{"formula": "orthorhombic MgFeC4N4", "sg": "Cmmm", "xc": "r²SCAN", "maximum on-site magnetic moment [μB]": 1.47, "net magnetization [T]": 0.00, "min(E_non-FM) − EFM [meV per magnetic atom]": -49.8}
{"formula": "triclinic FeCuF7", "sg": "P-1", "xc": "r²SCAN", "maximum on-site magnetic moment [μB]": 2.95, "net magnetization [T]": 0.00, "min(E_non-FM) − EFM [meV per magnetic atom]": -148}
{"formula": "BaCaTc2O6", "sg": "Cmcm", "xc": "r²SCAN", "maximum on-site magnetic moment [μB]": 1.48, "net magnetization [T]": 0.00, "min(E_non-FM) − EFM [meV per magnetic atom]": -339}
{"formula": "hexagonal Os2Gd", "sg": "P6_3/mmc", "xc": "GGA-PBE", "maximum on-site magnetic moment [μB]": 6.97, "net magnetization [T]": 1.44, "modulus of the electron spin polarization P(EF) [%]": 6, "min(E_non-FM) − EFM [meV per magnetic atom]": 4, "expt.": "saturation moment per atom = 2.24 μB"}
{"formula": "monoclinic MnH3BO4", "sg": "P2_1", "xc": "GGA-PBE", "maximum on-site magnetic moment [μB]": 3.82, "net magnetization [T]": 0.00, "min(E_non-FM) − EFM [meV per magnetic atom]": -186.4}
{"formula": "tetragonal CoO", "sg": "P4_2/mnm", "xc": "r2SCAN+U", "maximum on-site magnetic moment [μB]": 2.45, "net magnetization [T]": 0.00, "min(E_non-FM) − EFM [meV per magnetic atom]": -52.4, "expt.": "CoO (Fm-3m): ordered moment = 3.8 μB (for Co, bulk)"}
{"formula": "hexagonal Au2LuGdSi2", "sg": "P-6m2", "xc": "r²SCAN", "maximum on-site magnetic moment [μB]": 7.08, "net magnetization [T]": 0.00, "modulus of the electron spin polarization P(EF) [%]": 0.0, "min(E_non-FM) − EFM [meV per magnetic atom]": -6}
{"formula": "tetragonal Sn2Mn2Ca5Te3", "sg": "I4/mmm", "xc": "r²SCAN", "maximum on-site magnetic moment [μB]": 4.14, "net magnetization [T]": 0.00, "min(E_non-FM) − EFM [meV per magnetic atom]": -233}
{"formula": "Au(BF4)F", "sg": "P4/n", "xc": "r²SCAN", "maximum on-site magnetic moment [μB]": 0.40, "net magnetization [T]": 0.00, "min(E_non-FM) − EFM [meV per magnetic atom]": -47}
{"formula": "cubic Mn4KNCl6", "sg": "F-43m", "xc": "r2SCAN+U", "maximum on-site magnetic moment [μB]": 3.90, "net magnetization [T]": 0.00, "min(E_non-FM) − EFM [meV per magnetic atom]": -129}
{"formula": "monoclinic MnNi3Na3O8", "sg": "C2/m", "xc": "r2SCAN+U", "remark": "the magnetic order is undecided", "maximum on-site magnetic moment [μB]": 2.61, "net magnetization [T]": 0.30, "min(E_non-FM) − EFM [meV per magnetic atom]": -18}
{"formula": "tetragonal Zn2Au2U", "sg": "I4/mmm", "xc": "GGA-PBE", "maximum on-site magnetic moment [μB]": 2.42, "net magnetization [T]": 0.00, "modulus of the electron spin polarization P(EF) [%]": 0.0, "min(E_non-FM) − EFM [meV per magnetic atom]": -4}
{"formula": "rhombohedral FeTiH4", "sg": "R-3m", "xc": "r²SCAN", "maximum on-site magnetic moment [μB]": 2.42, "net magnetization [T]": 0.00, "modulus of the electron spin polarization P(EF) [%]": 0.0, "min(E_non-FM) − EFM [meV per magnetic atom]": -73}
{"formula": "NiFeF6", "sg": "Fm-3m", "xc": "r2SCAN+U", "maximum on-site magnetic moment [μB]": 3.86, "net magnetization [T]": 0.64, "modulus of the electron spin polarization P(EF) [%]": 100, "min(E_non-FM) − EFM [meV per magnetic atom]": 5}
{"formula": "PdZrF6", "sg": "R-3", "xc": "GGA-PBE", "maximum on-site magnetic moment [μB]": 1.40, "net magnetization [T]": 0.00, "min(E_non-FM) − EFM [meV per magnetic atom]": -19}
{"formula": "spinel Cr2HgO4", "xc": "PBE0", "maximum on-site magnetic moment [μB]": 2.50, "net magnetization [T]": 0.86, "min(E_non-FM) − EFM [meV per magnetic atom]": 0.0, "expt.": "ordered moment = 1.74 μB (for Cr, assuming a single magnetic phase, at a low temperature, by neutron diffraction, on a polycrystal)"}
{"formula": "monoclinic V3O7", "sg": "P2_1/m", "xc": "r2SCAN+U", "remark": "the magnetic order is undecided", "maximum on-site magnetic moment [μB]": 0.41, "net magnetization [T]": 0.08, "modulus of the electron spin polarization P(EF) [%]": 100, "min(E_non-FM) − EFM [meV per magnetic atom]": 0.2}
{"formula": "tetragonal CoNaS2", "sg": "I-42d", "xc": "GGA-PBE", "maximum on-site magnetic moment [μB]": 0.83, "net magnetization [T]": 0.00, "modulus of the electron spin polarization P(EF) [%]": 0.0, "min(E_non-FM) − EFM [meV per magnetic atom]": -13}
{"formula": "orthorhombic CoTiH", "sg": "Pmma", "xc": "r²SCAN", "maximum on-site magnetic moment [μB]": 1.37, "net magnetization [T]": 0.00, "modulus of the electron spin polarization P(EF) [%]": 0.0, "min(E_non-FM) − EFM [meV per magnetic atom]": -118}
{"formula": "rhombohedral Nb2Sc3Li3C4", "sg": "R-3m", "xc": "r²SCAN", "maximum on-site magnetic moment [μB]": 0.08, "net magnetization [T]": 0.05, "modulus of the electron spin polarization P(EF) [%]": 4}
{"formula": "triclinic K3NiO4", "sg": "P-1", "xc": "r2SCAN+U", "maximum on-site magnetic moment [μB]": 0.69, "net magnetization [T]": 0.09, "min(E_non-FM) − EFM [meV per magnetic atom]": 5.6}
{"formula": "cubic ReFe3Sr4O12", "sg": "Im-3m", "xc": "r2SCAN+U", "maximum on-site magnetic moment [μB]": 3.90, "net magnetization [T]": 0.00, "min(E_non-FM) − EFM [meV per magnetic atom]": -171}
{"formula": "CoNi2Al4", "sg": "P4/mmm", "xc": "r²SCAN", "remark": "the magnetic order is undecided", "maximum on-site magnetic moment [μB]": 1.22, "net magnetization [T]": 0.18, "modulus of the electron spin polarization P(EF) [%]": 8, "min(E_non-FM) − EFM [meV per magnetic atom]": 2.7}
{"formula": "tetragonal MnYAs", "sg": "P4/nmm", "xc": "r²SCAN", "maximum on-site magnetic moment [μB]": 3.67, "net magnetization [T]": 0.66, "modulus of the electron spin polarization P(EF) [%]": 21, "min(E_non-FM) − EFM [meV per magnetic atom]": 7.7}
{"formula": "CrAs2O7", "sg": "P21", "xc": "r2SCAN+U", "maximum on-site magnetic moment [μB]": 1.71, "net magnetization [T]": 0.17, "min(E_non-FM) − EFM [meV per magnetic atom]": 2}
{"formula": "monoclinic CoNiF5", "sg": "Cc", "xc": "r2SCAN+U", "maximum on-site magnetic moment [μB]": 3.05, "net magnetization [T]": 0.00, "min(E_non-FM) − EFM [meV per magnetic atom]": -65}
{"formula": "monoclinic BeNiUTe", "sg": "P2_1/m", "xc": "r2SCAN+rVV10", "maximum on-site magnetic moment [μB]": 2.32, "net magnetization [T]": 0.00, "modulus of the electron spin polarization P(EF) [%]": 0.0, "min(E_non-FM) − EFM [meV per magnetic atom]": -11}
{"formula": "rhombohedral Fe3ZnO6", "sg": "R3", "xc": "r2SCAN+U", "maximum on-site magnetic moment [μB]": 3.91, "net magnetization [T]": 0.00, "min(E_non-FM) − EFM [meV per magnetic atom]": -144}
{"formula": "Eu2SnSb2H2", "sg": "P-4m2", "xc": "GGA-PBE", "maximum on-site magnetic moment [μB]": 6.50, "net magnetization [T]": 0.95, "modulus of the electron spin polarization P(EF) [%]": 78, "min(E_non-FM) − EFM [meV per magnetic atom]": 7}
{"formula": "Li2Sr2MnN4", "sg": "Cc", "xc": "r²SCAN", "maximum on-site magnetic moment [μB]": 0.81, "net magnetization [T]": 0.09, "modulus of the electron spin polarization P(EF) [%]": 100, "min(E_non-FM) − EFM [meV per magnetic atom]": 11}
{"formula": "monoclinic Cs3FeO5P", "sg": "Cc", "xc": "r2SCAN+U", "maximum on-site magnetic moment [μB]": 3.25, "net magnetization [T]": 0.00, "min(E_non-FM) − EFM [meV per magnetic atom]": -50}
{"formula": "ZrCoSi", "sg": "Pnma", "xc": "r²SCAN", "maximum on-site magnetic moment [μB]": 0.84, "net magnetization [T]": 0.21, "modulus of the electron spin polarization P(EF) [%]": 15, "min(E_non-FM) − EFM [meV per magnetic atom]": 4}